Simulation summary

Crystal  Space group  Case  expt.  Functional  Remark  Result
K2CeAg2S4  C2/m  -3% uniaxial strain along [001]  -  r2SCAN meta-GGA  -  theoretical band gap E$_{g}$ 0.5 eV
CsMnNiCl$_{6}$  P312  -  -  r2SCAN meta-GGA  -  density of electronic states g(E) within roughly 0.2 eV on either side of the Fermi level 0.537 states/eV per atom; near-E$_{F}$ spin polarization 100 %; maximum local spin moment 3.863 μB
BaRhO$_{3}$ (barium rhodate)  P6$_{3}$/mmc  -  -  MS-B86bl  -  density of electronic states g(E) within roughly 0.2 eV on either side of the Fermi level 0.554 states/eV per atom
CaMgCu2As2  P-3m1  -  -  DFT (PBEsol)  -  theoretical band gap E$_{g}$ 0.0 eV
Ru$_{2}$CoPt$_{4}$Cu  P4/mmm  -  -  DFT-LDA  -  net magnetization 0.4 μB/atom
Ag$_{6}$GeSO$_{8}$  I4$_{1}$/amd  (001)-plane biaxial strain: -0.5%  -  r2SCAN meta-GGA  -  strain energy per atom 0.242 meV per atom; average in-plane stress (tensile positive) -0.403 GPa
TaFeGa$_{5}$  P4/mmm  (001)-plane biaxial strain: -0.75%  -  PET-OMat-S (machine-learned potential)  -  strain energy per atom 1.031 meV per atom; average in-plane stress (tensile positive) -1.417 GPa
RuIn3  P42/mnm  -  -  HSE06 hybrid DFT  -  theoretical band gap E$_{g}$ 0.6 eV
InAlWO6 (indium aluminum tungsten oxide)  P-31c  (11-20) biaxial strain, ε = -2.4%  -  r2SCAN meta-GGA  -  electron band mass 1.14 mₑ
NaMgBiI6  P312  -  -  MACE-MPA-0 (machine-learned potential)  -  shear modulus (VRH average) 4.69 GPa; Young's modulus E in the Hill approximation 12.46 GPa; C$_{11}$ 24.84 GPa; C$_{12}$ 11.66 GPa; C$_{13}$ 6.64 GPa; C$_{33}$ 14.72 GPa
Pd4Ir4Si3Ge  I4mm  -  -  PET-OMat-S (machine-learned potential)  -  lowest optical phonon frequency at Γ (imaginary shown as negative) -41.68 cm-1
FeAl (iron monoaluminide)  Pm-3m  uniaxial strain ∥ [110]: -2%  unstrained FeAl (Pm-3m): ordered moment = 0 μB (for Fe)  HSE06 hybrid DFT  doubtful: the cells may be in different spin or electronic states, so their differences needn't come from the stated change  density of electronic states g(E) within roughly 0.2 eV on either side of the Fermi level 0.167 states/eV per atom; near-E$_{F}$ spin polarization -9.33 %; maximum local spin moment 1.048 μB
AlGeTe$_{3}$  P-31m  constrained to the InGeTe$_{3}$ lattice  -  rev-vdW-DF2  -  theoretical band gap E$_{g}$ 0.5 eV
monoclinic AgCNS  -  (100)-plane biaxial strain: -1.5%  -  DFT (PBEsol)  doubtful: it relaxed to a cell whose proportions differ from the given one's by over 8%  hole effective mass m$_{h}$* harmonically averaged over directions 1.107 mₑ; strain energy per atom 0.173 meV per atom; average in-plane stress (tensile positive) -0.124 GPa
In$_{3}$GaBP$_{5}$  R3m  constrained to the In$_{3}$GaBAs$_{5}$ lattice  -  HSE06 hybrid DFT  -  theoretical band gap E$_{g}$ 0.4 eV
K2MgC2O6  R-3m  -  density = 2.671 g/cm³ (single crystal), a = 5.155, c = 17.31 Å (298 K, synchrotron powder XRD)  r2SCAN meta-GGA  -  ρ$_{calc}$ 2.811 g/cc; ⟨d$_{NN}$⟩ 1.627 angstrom; cell length a 5.157 angstrom; unit-cell parameter c 17.13 angstrom; average of the 6 shortest interatomic distances from the K site 2.731 angstrom
POCl3  Pmn21  -  -  HSE06+D3  -  strong-absorption onset (α = 10 μm⁻¹) 7.547 eV; R at 589 nm 4.813 %; refractive index at 589 nm 1.562; k at 589 nm 0.000; refractive index at 193 nm 1.821; k at 193 nm 0.004
TiAl3-type Pd$_{3}$In  -  sheared by +1.2% between the [100] and [001] axes  -  DFT (PBEsol)  -  R at 589 nm 62.94 %; refractive index at 589 nm 2.427; k at 589 nm 3.802; refractive index at 193 nm 1.453; k at 193 nm 1.419
MoN (molybdenum mononitride)  P6$_{3}$/mmc  -  MoN (phase not stated): formation enthalpy = -70 kJ/mol  SevenNet-0 (machine-learned potential)  -  ΔH$_{f}$ -0.4 eV atom⁻¹
CBr$_{2}$O$_{4}$  Pna2$_{1}$  -  -  r2SCAN meta-GGA  doubtful: it includes the strain energy of another functional's geometry  ΔH$_{f}$ -0.4 eV atom⁻¹
In$_{2}$AlGaSe$_{6}$  R3m  uniaxial strain ∥ [11-20]: +0.75%  -  r²SCAN+D3(BJ)  -  electron band mass 0.16 mₑ
Ba3Sr3Ir3Al2Ga  Cm  +0.8% uniaxial strain along [010]  -  HSEsol  -  theoretical band gap E$_{g}$ 0.0 eV
In$_{2}$AgSb  Amm2  -  -  r2SCAN meta-GGA  -  density of electronic states g(E) within roughly 0.2 eV on either side of the Fermi level 0.329 states/eV per atom; mean Fermi velocity ⟨v$_{F}$⟩ 6.409 10⁵ m/s
Y$_{4}$SeTe$_{5}$  C2/m  (010) plane strained biaxially by +2.4%, remaining dimensions unchanged  -  HSE06 hybrid DFT  -  theoretical E$_{g}$^dir 0.546 eV; strain energy per atom 9.017 meV per atom; average in-plane stress (tensile positive) 1.674 GPa
YbPt5  P6/mmm  +2.4% uniaxial strain along [0001]  -  TPSS  doubtful  strain energy per atom 9.993 meV per atom
C$_{28}$H$_{16}$S$_{2}$  P2$_{1}$/c  4.5 GPa  -  r²SCAN+D3(BJ)  -  theoretical band gap E$_{g}$ 1.5 eV
Hf3Zr3CoBi2  P-62m  -  -  WC  -  density of electronic states g(E) within roughly 0.2 eV on either side of the Fermi level 0.785 states/eV per atom
Pd$_{2}$AuSn  P4/mmm  -  -  MACE-MPA-0 (machine-learned potential)  -  lowest optical phonon frequency at Γ (imaginary shown as negative) 49.11 cm-1
Ir$_{2}$NbVO$_{8}$  Pmmm  -  -  PET-OMat-S (machine-learned potential)  -  lowest optical phonon frequency at Γ (imaginary shown as negative) -48.78 cm-1
CrTi$_{2}$HfN$_{4}$  R3m  -  -  r2SCAN meta-GGA  -  net magnetization 0.3 μB/atom
MgWO4  I41/a  -  -  TASK  -  electron band mass 1.95 mₑ
C$_{6}$H$_{8}$Tl$_{2}$O$_{4}$  P-1  -  -  rVV10  -  shear modulus (VRH average) 7.22 GPa; Young's modulus E in the Hill approximation 19.96 GPa; Poisson's ratio (Voigt–Reuss–Hill average) 0.382